Simulation summary

Q: What does r²SCAN give for ZnTh(BO₃)₂ in No. 118?
A: The mean atomic volume is 13 Å³/atom.

Task: estimate the r²SCAN result for CuNi3O4 in P4/nmm.
Answer: formation energy -1.0 eV/atom

Q: What does r²SCAN give for MnCoB in P4/mbm?
A: The mean atomic volume is 9 Å³/atom.

Task: estimate the r²SCAN result for B20 MnSi in P213.
Answer: magnetic moment 1.0 Bohr magnetons per atom
In experiments on it, the saturation moment per atom is 0.2 μB (magnetization measurement).

Q: What does r²SCAN give for Ba₂SrAlO₄F in No. 129?
A: The magnetic moment is 0.0 Bohr magnetons per atom.

Task: estimate the r2SCAN+U result for Mn₂OCl₄ in No. 141.
Answer: theoretical energy band gap 0.0 eV

Q: What does GGA-PBE give for CuAl2-type iron distannide?
A: The mean atomic volume is 19 Å³/atom.
Measurements on it find a volume of 18.97 Å³/atom (diffraction).

Task: estimate the HSE result for wurtzite LiBr in P63mc.
Answer: theoretical energy band gap 6.2 eV
Experiment gives LiBr (NaCl structure, Fm-3m) a band gap of 7.6 eV.

Task: estimate the r²SCAN result for Pt2MnAl in I4/mmm.
Answer: maximum local moment m_max 3.97 μB, volume magnetization μ_0M 0.88 T, absolute spin polarisation at the Fermi level 15 % and energy of the lowest non-ferromagnetic order relative to the ferromagnetic state 53 meV per magnetic atom

Task: estimate the PBE linear response result for MnFe₆PtN₂ in No. 123 (transition: Curie).
Answer: paramagnetic Curie temperature θ_p from linear-response theory 920 K

Q: What does HSE give for Ba₂AlF₇ in No. 129?
A: The theoretical lowest direct bandgap is 7.70 eV.

Q: What does r²SCAN give for rhombohedral lanthanum ferrite?
A: The theoretical density is 6.67 g/cc, the formation energy with respect to competing phases is 6 meV/atom and the cohesive energy (E_coh) is 6.21 eV/atom.
Experimentally, LaFeO3 (orthorhombic, Pnma) has a density of 6.63 g/cm³.

Task: estimate the r²SCAN result for Mn₄Co₇Si₄ in No. 215.
Answer: formation energy -0.4 eV/atom

Task: estimate the HSE result for BaAl2O4 in I-4.
Answer: theoretical energy band gap 5.9 eV
As measured, BaAl2O4 (P63) has a band gap of 5.8 eV (approximate).

Q: What does r²SCAN give for full-Heusler Rh₂NiSn?
A: The misfit strain for the best symmetry-preserving match to Si(001) is 11.3 %, the minimal coincident interface area (MCIA) with Si(001) at 2% tolerance is 74 Å², the ε_misfit for the best simple lattice match to Si(001) without symmetry breaking is 11.3 % and the ε_misfit on Si(001) (best simple lattice match) is 11.3 %.

Q: What does r²SCAN give for MnFe₄Co₅ in No. 123?
A: The mean atomic volume is 12 Å³/atom.

Q: What does r²SCAN give for ScNi₄B in No. 187?
A: The formation energy is -0.2 eV/atom.

Q: What does r²SCAN give for CsCo₂S₂ in No. 139?
A: The misfit strain for the best symmetry-preserving match to Fe(001) is 8.0 %, the minimal coincident interface area (MCIA) with Fe(001) at 2% tolerance is 131 Å² and the ε_misfit on Fe(001) (best simple lattice match) is 8.0 %.

Q: What does r2SCANh give for manganese monochloride in No. 221?
A: The theoretical density is 4.41 g/cc.

Task: estimate the r2SCAN+U result for Fe2TeO6 in P42/mnm.
Answer: maximum local moment m_max 4.02 μB, volume magnetization μ_0M 0.00 T and energy of the lowest non-ferromagnetic order relative to the ferromagnetic state -85 meV per magnetic atom
Experiment gives it an ordered moment of 4.19 μB (for Fe, 4.2 K).

Q: What does r²SCAN give for K₆MoPO₆F₅ in No. 156?
A: The mean atomic volume is 17 Å³/atom.

Q: What does HSE give for KCaBi in No. 129?
A: The theoretical energy band gap is 1.4 eV.

Task: estimate the r2SCAN+rVV10 result for Ca9Sb4As2O2 in I4/m.
Answer: theoretical density 3.91 g/cc, formation energy with respect to competing phases 72 meV/atom and cohesive energy (E_coh) 4.18 eV/atom

Q: What does r2SCAN+U give for LiFeO2 in Pna21?
A: The theoretical lowest direct bandgap is 3.63 eV.

Task: estimate the r²SCAN result for NdMnSiH in No. 129 (remark: 4f moments left out).
Answer: magnetic moment 0.0 Bohr magnetons per atom

Q: What does r2SCAN+U give for sodium ferrite in No. 122?
A: The mean atomic volume is 13 Å³/atom.
Experimentally, NaFeO2 (Pna21) has a volume of 13.60 Å³/atom (diffraction).

Task: estimate the r²SCAN result for BaLaFe2O5 in P4/mmm.
Answer: misfit strain for the best symmetry-preserving match to Fe(001) 2.1 %, minimal coincident interface area (MCIA) with Fe(001) at 2% tolerance 140 Å², ε_misfit for the best simple lattice match to Fe(001) without symmetry breaking 2.1 % and ε_misfit on Fe(001) (best simple lattice match) 2.1 %

Task: estimate the r²SCAN result for BaMgGeO4 in P63.
Answer: mean atomic volume 16 Å³/atom

Task: estimate the r²SCAN result for LiF in P63/mmc.
Answer: mean atomic volume 8 Å³/atom
In the lab, LiF (Fm-3m) shows a volume of 8.17 Å³/atom (diffraction).

Task: estimate the r²SCAN result for BaCaSiO₄ in No. 156.
Answer: magnetic moment 0.0 Bohr magnetons per atom

Task: estimate the r²SCAN result for SrCoO₂ in No. 129.
Answer: maximum local moment m_max 2.33 μB, volume magnetization μ_0M 0.00 T and energy of the lowest non-ferromagnetic order relative to the ferromagnetic state -134 meV per magnetic atom

Q: What does r²SCAN give for NdMnSi in No. 129?
A: The misfit strain for the best symmetry-preserving match to Fe(001) is 1.8 %, the minimal coincident interface area (MCIA) with Fe(001) at 2% tolerance is 16 Å², the ε_misfit for the best simple lattice match to Fe(001) without symmetry breaking is 1.8 % and the ε_misfit on Fe(001) (best simple lattice match) is 1.8 %.